DFT results

Pt2PdMg4 (R-3m) by HISS => volume per atom 18 Å^3/atom
NiAlCl6 (C2/m) by rev-vdW-DF2 => volume per atom 21 Å^3/atom
Li3PSe4 (Pmn21) by HSE06 => volume per atom 23 Å^3/atom
W2C (P-31m), +0.8% uniaxial strain along [0001] by PBEsol => volume per atom 12 Å^3/atom
Pd6AuCu3 (C2) by r2SCAN => volume per atom 14 Å^3/atom
Zr3GeO8 (I-42m), uniaxial strain ε = +1.6% along [001] by PBEsol => volume per atom 11 Å^3/atom; vs expt.: unstrained Zr3GeO8 (I-42m): volume 10.91 Å³/atom (diffraction)
ordered Mg0.25Hg0.25Zn0.5Te0.25Se0.75 (Cm), ε_biax = -1.5% in the (001) plane by HSE06 => volume per atom 27 Å^3/atom
TaAg2PO6 (C2/m) by r2SCAN => volume per atom 13 Å^3/atom